MgO (P63mc, No. 186) by rigid-ion Morse (force field) -> bulk modulus B_0 122 GPa; vs observed: MgO (Fm-3m): bulk modulus = 160.3 GPa (ground-state structure, not zinc-blende)
SnSi3 (P-4m2, No. 115), using the GeSi3 cell parameters by GGA-PBE -> bulk modulus B_0 111 GPa
KYPt2As2 (Pmm2) by PET-MAD-S 1.6 (machine-learned potential) -> bulk modulus B_0 71 GPa
Fe3Ni (Pm-3m, No. 221), using the Fe3Pd cell parameters by EAM (force field) -> bulk modulus B_0 78 GPa
Pt4Pd2Si3 (Amm2, No. 38) by PET-MAD-S 1.6 (machine-learned potential) -> bulk modulus B_0 156 GPa
VO (Pm-3m) by MACE-MPA-0 (machine-learned potential) -> bulk modulus B_0 139 GPa
ScGaN2 (P4/mmm, No. 123), using the ScInN2 cell parameters by DFT-LDA -> bulk modulus B_0 118 GPa
HfSiN2O (Cc, No. 9) by MACE-MPA-0 (machine-learned potential) -> bulk modulus B_0 121 GPa
MoSb (Pm-3m, No. 221) by vdW-DF-cx -> bulk modulus B_0 176 GPa
Cu2ScGaO4 (P-3m1, No. 164) by GGA-PBE -> bulk modulus B_0 138 GPa
Pd3Fe (Pm-3m, No. 221), using the Co3Fe cell parameters by GGA-PBE -> bulk modulus B_0 580 GPa; vs observed: Pd3Fe (atomically ordered cubic (Cu3Au type), Pm-3m): bulk modulus = 183 GPa (high-pressure powder neutron diffraction)
RhTe (Fm-3m) by PET-OMAD-S (machine-learned potential) -> bulk modulus B_0 123 GPa